{"formula": "CoLi2O2F", "sg": "P-3m1, No. 164", "xc": "r²SCAN+U", "⁷Li quadrupolar coupling constant [MHz]": 0.020}
{"formula": "Ca2ZrTiO6", "sg": "R3", "xc": "r2SCAN", "formation energy from the elements [eV atom⁻¹]": -3.5}
{"formula": "Al2Be2Y", "sg": "Imma, No. 74", "xc": "r2SCAN", "net spin moment [μ_B/atom]": 0.0}
{"formula": "Mg4Ba", "sg": "I4/mmm, No. 139", "xc": "r2SCAN", "volume per atom [Å3/atom]": 32}
{"formula": "Cu2BaAs2", "sg": "I4/mmm, No. 139", "xc": "r²SCAN+rVV10, for the best-conducting or the mean polarisation", "E_pl of the lowest plasmon mode (best-conducting or average polarization) [eV]": 1.61}
{"formula": "CaSb2Se2S2", "sg": "R-3m, No. 166", "xc": "r²SCAN+rVV10", "net spin moment [μ_B/atom]": 0.0}
{"formula": "Hg3AsSe4Br", "sg": "P63mc, No. 186", "xc": "HSE06+D3", "formation energy from the elements [eV atom⁻¹]": -0.3}
{"formula": "1T'''-molybdenum disulphide", "xc": "r²SCAN+D4", "mass density [g/cm^3]": 4.79, "ΔE vs. competing phases [meV/atom]": 190, "experiment": "MoS2 (hexagonal, molybdenite, P63/mmc): density = 5.06 g/cm³ (288 K)"}
{"formula": "Tl4Sr5I2", "sg": "I4/mmm, No. 139", "xc": "r²SCAN+rVV10", "plasma frequency anisotropy (ω_p,max − ω_p,min) [eV]": 4.63}
{"formula": "PtPdLi2", "sg": "I4/mmm, No. 139", "xc": "r²SCAN+rVV10", "intraband plasma frequency maximised over crystal directions [eV]": 7.98, "plasma frequency anisotropy (ω_p,max − ω_p,min) [eV]": 4.92}
{"formula": "LaCa2AgS4", "sg": "Cmmm, No. 65", "xc": "r2SCAN", "mass density [g/cm^3]": 4.00, "ΔE vs. competing phases [meV/atom]": 73, "atomization energy per atom [eV atom⁻¹]": 4.83}
{"formula": "AlCa", "sg": "P21/m, No. 11", "xc": "r2SCAN", "formation energy from the elements [eV atom⁻¹]": -0.3}
{"formula": "Hg3BO3", "sg": "R-3, No. 148", "xc": "PBEsol", "volume per atom [Å3/atom]": 17}
{"formula": "Ca2ThN4", "sg": "C2/m", "xc": "PBEsol", "formation energy from the elements [eV atom⁻¹]": -1.1}
{"formula": "HgCu2TeI2", "sg": "Cmc21, No. 36", "xc": "r²SCAN+rVV10", "mass density [g/cm^3]": 6.65, "ΔE vs. competing phases [meV/atom]": 34, "atomization energy per atom [eV atom⁻¹]": 2.58}
{"formula": "RbBO2", "sg": "Fd-3m", "xc": "r2SCAN", "net spin moment [μ_B/atom]": 0.0}
{"formula": "Ru3ZrC", "sg": "Pm-3m, No. 221", "xc": "r2SCAN", "volume per atom [Å3/atom]": 14}
{"formula": "Pt5PbSi", "sg": "P4/mmm", "xc": "isotropic Eliashberg theory in r²SCAN", "r2SCAN superconducting transition temperature from isotropic Eliashberg theory [K]": 0.0}
{"formula": "Nb2ZrON4", "sg": "Cmcm, No. 63", "xc": "r2SCAN", "volume per atom [Å3/atom]": 14}
{"formula": "SnKBr2F", "sg": "P21, No. 4", "xc": "r2SCAN", "mass density [g/cm^3]": 3.53, "ΔE vs. competing phases [meV/atom]": 67, "atomization energy per atom [eV atom⁻¹]": 3.26}
{"formula": "TaTi2S3", "sg": "P-6m2, No. 187", "xc": "r2SCAN", "formation energy from the elements [eV atom⁻¹]": -1.4}
{"formula": "Sc6MgS8", "sg": "R3m, No. 160", "xc": "r2SCAN", "volume per atom [Å3/atom]": 19}
{"formula": "Pd2Ga", "sg": "Pnma", "xc": "r2SCAN", "signed spin polarisation of the current (majority +, minority −) [%]": 0.0, "lowest Drude plasma frequency in any crystal direction [eV]": 3.55, "intraband plasma frequency maximised over crystal directions [eV]": 5.50, "ρλ [10⁻¹⁶ Ω m²]": 13.2, "(ρλ)_min (best transport axis) [10⁻¹⁶ Ω m²]": 11.0, "worst-axis ρλ product [10⁻¹⁶ Ω m²]": 21.3}
{"formula": "SiHBr", "sg": "C2/m", "xc": "r²SCAN+rVV10", "formation energy from the elements [eV atom⁻¹]": -0.3}
{"formula": "TlTe2", "sg": "I4/mmm", "case": "wavelength: 633, thickness: 10", "xc": "r²SCAN+rVV10", "CIE b*": 17, "CIELAB chroma C*_ab": 18, "solar absorptivity of a planar surface [%]": 32, "light transmittance τ_v of a layer of thickness 10 nm under daylight illumination [%]": 79, "hyperbolic window width ΔE [eV]": 2.48, "variation of reflectance R with polarisation at 633 nm [points]": 60}
{"formula": "CuTcHf2Sb2", "sg": "P-4m2, No. 115", "xc": "PBE", "mass density [g/cm^3]": 10.08, "ΔE vs. competing phases [meV/atom]": 88, "atomization energy per atom [eV atom⁻¹]": 5.06, "total density of states (TDOS) at E_F [per eV per atom]": 0.17}
{"formula": "chalcopyrite AgGaS2", "sg": "I-42d", "xc": "r²SCAN+rVV10 with independent particles and HSE06's gap", "IPA optical dielectric constant": 5.95, "difference in optical absorption threshold between polarizations [eV]": 0.28, "theoretical maximum solar cell efficiency for a film 500 nm thick [%]": 13.5, "abs. coeff. (589 nm) [per μm]": 0.00, "experiment": "electronic permittivity = 5.7 (optical reflectivity)"}
{"formula": "cesium lead fluoride (CsPbF3)", "sg": "Amm2, No. 38", "xc": "r²SCAN+rVV10", "remark": "without LO-TO splitting", "highest-frequency Γ mode without LO–TO splitting [cm-1]": 225}
{"formula": "CaTe2Br", "sg": "C2, No. 5", "xc": "r²SCAN+rVV10", "volume per atom [Å3/atom]": 33}
{"formula": "ordered Cs0.5Li0.5Cl", "sg": "P4/nmm, No. 129", "xc": "r²SCAN+rVV10", "mass density [g/cm^3]": 3.16, "ΔE vs. competing phases [meV/atom]": 3, "atomization energy per atom [eV atom⁻¹]": 3.49}
{"formula": "Rb2NaYCl6", "sg": "Fm-3m", "xc": "r²SCAN+rVV10", "net spin moment [μ_B/atom]": 0.0}
{"formula": "CdLiBSe3", "sg": "Cc, No. 9", "xc": "DD-r²SCANH with spin-orbit coupling", "DD-r2SCANH minimum direct gap minus fundamental gap [eV]": 0.12}